First-principles data

We ran PBE+D3(BJ) on SSeSi [P3m1, No. 156] (applied [1-100]–[0001] shear of +1.5%) and found that its lowest Γ-point phonon frequency excluding acoustic modes (imaginary reported as negative) is 177.6 cm^-1, its mean electronic dielectric constant ε∞ is 8.595 and its directionally averaged long-wavelength refractive index is 2.932.
We ran SevenNet-l3i5 (machine-learned potential) on SSeTi₂ [Pmm2, No. 25] and found that its V/N is 16.4 A^3/atom.
As measured, SnO2 (P42/mnm) has a band gap of 3.5 eV (n-type electrode). When tin dioxide [P6₃mc, No. 186] is calculated with PBE0@PBE, the theoretical lowest direct bandgap is 3.846 eV.
When Ge₄SnTe₅ [I4/mmm, No. 139] (under 4 GPa) is calculated with DFT-PBE, the V/N is 26.4 A^3/atom.
When Al₃As₂P [I-4m2, No. 119] is calculated with hybrid DFT (HSE06), the theoretical lowest direct bandgap is 2.556 eV.
When Ni (Fm-3m) is measured, the shear modulus is 76 GPa (fcc), the Young's modulus is 218 GPa (mean of published measurements), the C11 is 247 GPa (fcc, 300 K), the C12 is 154.9 GPa (fcc, 298 K) and the C44 is 124.2 GPa (single crystal, 298 K). We ran PET-OMat-S (machine-learned potential) on nickel [Fm-3m, No. 225] and found that its Hill-averaged shear modulus GH is 93.11 GPa, its Young's modulus (Voigt–Reuss–Hill average) is 242.9 GPa, its elastic stiffness constant C11 is 283.6 GPa, its elastic stiffness constant C12 is 168.2 GPa and its elastic stiffness constant C44 is 128.4 GPa.
Experiment gives Fe3Ge (Pm-3m) a saturation moment per atom of 1.65 μB (cubic L1_2 (ε1), 0 K). When Fe₃Ge [Pm-3m, No. 221] is calculated with DFT-PBEsol, the net spin moment is 1.56 μB/atom.
When Cu₅GdPt [Pnma, No. 62] is calculated with PBE+U, the V/N is 15.4 A^3/atom.
We ran hybrid DFT (HSE06) on CaO₆SnTi₂ [P4/mmm, No. 123] and found that its theoretical E_gap is 2.59 eV.
We ran DFT-PBEsol on a freestanding sheet of titanium disulfide (remark: without LO-TO splitting) and found that its highest-frequency Γ mode without LO–TO splitting is 388 cm^-1.
When Br₃Cl₆Cs₃Gd₂ [R-3c, No. 167] is calculated with PBE+U, the V/N is 37.1 A^3/atom.
When Sr2NCl [R-3m] (+2% biaxial strain in the (0001) plane) is calculated with HSE06@PBE, the theoretical E_gap is 3.01 eV.
We ran DFT-PBEsol on PtSn₄ [Ccce, No. 68] ((001) biaxial strain, ε = +1.5%) and found that its mean in-plane stress (negative in compression) is 1.843 GPa.
We ran DFT-PBE on LuScSe₈Ta₂ [Cm, No. 8] (+3% (010) biaxial strain, out-of-plane dimension fixed) and found that its average nearest-neighbor distance is 2.537 Å, its minimum distance from Se to its nearest neighbors is 2.344 Å and its longest Se–neighbour distance in the first coordination sphere is 2.943 Å.
We ran GW (G0W0@PBEsol) on GaIn₂P₃ [Imm2, No. 44] (-0.75% uniaxial strain parallel to [100]) and found that its theoretical lowest direct bandgap is 1.659 eV.
We ran DFT (r2SCAN) on CNZr₃ [R-3, No. 148] (-1.6% uniaxial strain parallel to [0001]) and found that its length of lattice vector a is 5.719 Å, its lattice constant c is 15.72 Å, its calculated density is 6.707 g/cm³, its average nearest-neighbor distance is 2.280 Å, its minimum distance from N to its nearest neighbors is 2.279 Å and its longest N–neighbour distance in the first coordination sphere is 2.320 Å.